Compound, Space group, System, observed, Method, Remark, Result
SrCa3Pt2Pd, R-3m, R-3m order with 25% unlike pairs, -, r²SCAN, -, formation energy -0.79 eV/atom
tetragonal MoRu2Ni, P4/mmm, -, -, HSE, -, electronic DOS in a window of about ±0.2 eV centered on the Fermi energy 0.379 states/eV per atom; mean magnitude of the group velocity on the Fermi surface 7.463 10⁵ m/s
CaCu2O3, Pmmn, -3% uniaxial strain along [100], -, PBEsol+DMFT, -, largest screened d-shell local moment in the paramagnetic phase 0.810 μ_B; largest equal-time local magnetic moment of any d shell 0.926 μ_B
CaSnC2O6, R-3, -, -, PBE0-1/3, -, theoretical band gap Eg 6.12 eV
K2UO4, I4/mmm, -, volume 17.62 Å³/atom (diffraction), CHGNet 0.3.0 (machine-learned potential), -, cell volume per atom 18.2 Å^3/atom
LaLu2O4, Cmcm, -, -, GGA-PBEsol, without LO-TO splitting, top zone-centre optical mode 529 cm-1
cubic Ge3Cl8, F-43c, at p = 6 GPa, -, PET-MAD-S 1.6+D3(BJ) (machine-learned potential), -, cell volume per atom 23.0 Å^3/atom
tetragonal ScTi2Cr3, P4/mmm, -, -, SevenNet-l3i5 (machine-learned potential), not the ground state, cell volume per atom 15.1 Å^3/atom
rhombohedral MgZn4SSe4, R3m, under biaxial strain of +1.5% in the (10-10) plane, -, GW (G0W0@r2SCAN), -, theoretical band gap Eg 2.67 eV
monoclinic Cd5ZnS5Se, Cm, -, -, PET-OMat-S+D3(BJ) (machine-learned potential), -, Hill shear modulus 17.53 GPa; VRH Young's modulus 47.84 GPa; ν (Hill average) 0.364; polycrystalline longitudinal elastic wave velocity vl 4.113 km/s; isotropic aggregate VS 1.901 km/s; θD^el 218.9 K
tetragonal SrBi4O6Br2, I4/mmm, -, -, HSE06+D3(BJ), doubtful, theoretical band gap Eg 0.62 eV
cubic Co2AgS4, Fd-3m, at p = 5 GPa, -, GGA-PBEsol, -, electronic DOS in a window of about ±0.4 eV centered on the Fermi energy 0.483 states/eV per atom